DFT results

* tetragonal BAl2As3 (I-4m2): PBE+D3(BJ) V/N 19.6 Å^3/atom
* zincblende boron nitride, P = 12 GPa: GGA-PBEsol V/N 5.7 Å^3/atom [lab value: BN (F-43m) at ambient pressure: volume = 5.91 Å³/atom (diffraction)]
* hcp rhenium, P = 10 GPa: GGA-PBEsol V/N 14.2 Å^3/atom [lab value: Re (P63/mmc) at ambient pressure: volume = 14.71 Å³/atom (diffraction)]
* rhombohedral AlBP2 (R3m), -1.5% equibiaxial strain in (11-20): MACE-MPA-0 (machine-learned potential) V/N 15.8 Å^3/atom
* C40 CrSi2 (P6222): GGA-PBEsol V/N 11.6 Å^3/atom [lab value: volume = 12.02 Å³/atom (diffraction)]
* cubic MoCr (Pm-3m): PET-OMAD-S (machine-learned potential) V/N 13.3 Å^3/atom
* antifluorite lithium sulphide (Fm-3m), -1.2% equibiaxial strain in (111): SevenNet-0 (machine-learned potential) V/N 15.3 Å^3/atom [lab value: unstrained Li2S (Fm-3m): volume = 15.62 Å³/atom (diffraction)]
* hexagonal MoTaN2 (P63/mmc): r2SCAN+SOC V/N 10.4 Å^3/atom
* hexagonal ordered Ge0.5Si0.5C (P-6m2), -3% uniaxial deformation along [1-100]: r2SCAN+D3(BJ) V/N 14.7 Å^3/atom
* AgCd (Pm-3m): GGA-PBE V/N 19.4 Å^3/atom [lab value: volume = 18.46 Å³/atom (diffraction)]
* orthorhombic PtIrW2 (Pmm2): GGA-PBEsol V/N 14.9 Å^3/atom
* AgInTe2 (I-42d): GGA-PBEsol V/N 33.0 Å^3/atom [lab value: volume = 33.02 Å³/atom (diffraction)]